Simulation summary

[r²SCAN + SOC] orthorhombic Ti5CaO11 (space group Pnma), p-type conduction (remark: The holes are so heavy that they may hop rather than move in bands, which the calculation assumes): Seebeck coefficient (1e+18 cm⁻³ doping, 900 K) = 820 μV/K, Seebeck coefficient (1e+19 cm⁻³ doping, 900 K) = 622 μV/K, Seebeck coefficient (1e+20 cm⁻³ doping, 900 K) = 424 μV/K, Seebeck coefficient (1e+21 cm⁻³ doping, 900 K) = 224 μV/K
[r2SCAN meta-GGA] CuSe2 (space group Pa-3): heat of formation = -0.13 eV atom⁻¹ [experiment: CuSe2 (Pnnm): formation enthalpy = -43.1 kJ/mol (at 298 K, by calorimetry)]